formula & symmetry & case & functional & remark & result & experiment \\
\hline
HgYbI2 & P-3m1, No. 164 & - & DFT-r2SCAN & - & V/N 40.9 Å3/atom & - \\
Ti2MnSe6 & P-31m, No. 162 & - & r2SCAN+rVV10 & - & shear modulus μ 20 GPa; E-modulus 50 GPa & - \\
AlN & - & - & the RPA on the bulk modulus (on r2SCAN's orbitals) & - & RPA bulk modulus 206 GPa & bulk modulus 207.9 GPa (hexagonal) \\
GaCl2F & P-1, No. 2 & - & r2SCAN+rVV10 & - & V/N 21.4 Å3/atom & - \\
CrAgF7 & C2/m, No. 12 & element: Ag & r2SCAN+U+V & - & mean Hubbard parameter U from r2SCAN linear-response calculations 5.21 eV; average intersite interaction V with the ligands from r2SCAN linear-response theory 1.01 eV & - \\
Mg2LaAsS5 & P-1, No. 2 & - & r2SCAN+rVV10 & - & V/N 20.7 Å3/atom & - \\
V2Fe3CoO10 & P1, No. 1 & - & r2SCAN+U & - & maximum local magnetic moment 3.93 μB; volume magnetization μ0M 0.07 T; energy of the lowest non-ferromagnetic order relative to the ferromagnetic state -101 meV per magnetic atom & - \\
SnTiO2 & R-3m, No. 166 & - & r2SCAN+U+rVV10 & the magnetic order is undecided & magnetic moment per atom 0.00 Bohr magnetons per atom & - \\
FeRe3O12 & P63/m & - & r2SCAN+U & the magnetic order is undecided & magnetic moment per atom 0.31 Bohr magnetons per atom & - \\
Bi2Pb2Pd5CoSe4 & C2, No. 5 & - & DFT-PBEsol & - & K0 63 GPa & - \\
CrAlZnO4 & Imma, No. 74 & - & the RPA on the spins' coupling (on r2SCAN+U's orbitals) & - & E_AFM − EFM (RPA) -16 meV per magnetic atom & - \\
Sc2MnS4 & Fd-3m, No. 227 & - & DFT-r2SCAN & - & maximum local magnetic moment 4.22 μB; volume magnetization μ0M 0.00 T; energy of the lowest non-ferromagnetic order relative to the ferromagnetic state -7 meV per magnetic atom & ordered moment 5.27 μB (cubic spinel, single crystal, for Mn, 1.38 K, single-crystal neutron diffraction refinement) \\
TiHfAg2O5 & I4/mmm, No. 139 & - & DFT-r2SCAN & - & ΔHf -2.19 eV/atom & - \\
RuInO4 & P2_1/c, No. 14 & - & DFT-r2SCAN & - & mass density 6.61 g/cm³; energy relative to the most stable decomposition products 5 meV/atom; energy of cohesion 4.71 eV/atom & - \\
LuNbO3 & P63/mcm & - & DFT-r2SCAN & - & ΔHf -3.10 eV/atom & - \\
Ti2CuSbO6 & P-1, No. 2 & - & r2SCAN+rVV10 & - & mass density 5.35 g/cm³; energy relative to the most stable decomposition products 80 meV/atom; energy of cohesion 5.81 eV/atom & - \\
Re3Ti5Sr8O24 & Pm-3m, No. 221 & - & r2SCAN+U & - & K0 192 GPa & - \\
ZnPdNa & I4/mmm, No. 139 & - & DFT-r2SCAN & - & ΔHf -0.25 eV/atom & - \\
Mg19SbC2ON7S2 & P6_3/mmc, No. 194 & - & DFT-r2SCAN & - & ΔHf -0.87 eV/atom & - \\
CsNiO2 & C2/m & - & DFT-r2SCAN & - & V/N 21.8 Å3/atom & - \\
MoNbAlO7 & P2_1, No. 4 & - & HSE06+D3 & - & magnetic moment per atom 0.00 Bohr magnetons per atom & - \\
IrCrO6 & R-3, No. 148 & double counting: following, bands: pbesol, kelvin: 600 & PBEsol+DMFT at 600 K, paramagnetic & - & energy gap from paramagnetic DMFT 0.0 eV; mass renormalisation factor within DMFT 1.24; linear specific-heat coefficient γ (DMFT, per f.u.) 17.8 mJ/(mol K²); local magnetic moment at long times in dynamical mean-field theory 0.52 μB; DMFT instantaneous local magnetic moment 1.86 μB & - \\
MoInO3 & R-3, No. 148 & start: HSE06 & spin-polarised G0W0 from HSE06 & - & E(lowest unoccupied d) − E_CBM (G₀W₀/HSE06) 1.27 eV & - \\
ReCr2NiO6 & R-3, No. 148 & - & r2SCAN+U & - & magnetic moment per atom 0.50 Bohr magnetons per atom & - \\
Co3Si5 & C2/m, No. 12 & - & DFT-r2SCAN & - & magnetic moment per atom 0.00 Bohr magnetons per atom & - \\
CuFe2Ge & P6_3/mcm, No. 193 & - & DFT-r2SCAN & - & V/N 12.4 Å3/atom & - \\
AlLaSrO4 & I4mm, No. 107 & spin-unpolarized & DFT-r2SCAN & - & shear modulus μ 90.1 GPa; E-modulus 228 GPa & - \\
Co2Nb2BaAs4 & Pmna, No. 53 & - & DFT-r2SCAN & - & V/N 22.8 Å3/atom & - \\
Cu2Hf & Cmme, No. 67 & spin-unpolarized & DFT-r2SCAN & - & calculated VBM–CBM gap 0.00 eV & - \\
Ta3Si & P4_2/n, No. 86 & spin-unpolarized & r2SCAN+rVV10 & - & mass density 14.22 g/cm³; energy of cohesion 7.95 eV/atom; total DOS at the Fermi energy 0.496 per eV per atom & Ta3Si (PTi3 type, P42/n): density 14.11 g/cm³ \\
Co3Si & P6_3/mmc, No. 194 & - & DFT-r2SCAN & - & mass density 8.03 g/cm³; energy relative to the most stable decomposition products 96 meV/atom; energy of cohesion 4.86 eV/atom; total DOS at the Fermi energy 0.57 per eV per atom & - \\
RuCrO4 & I4_1md, No. 109 & - & LAK & - & magnetic moment per atom 0.00 Bohr magnetons per atom & - \\